{"formula": "SnLi2MgSe4", "sg": "No. 82", "experiment": "SnLi2MgSe4 (orthorhombic diamond-like, Pmn21): band gap 2.62 eV (powder, 300 K, UV-vis-NIR diffuse reflectance)", "xc": "MN15", "calculated bandgap energy [eV]": 4.0}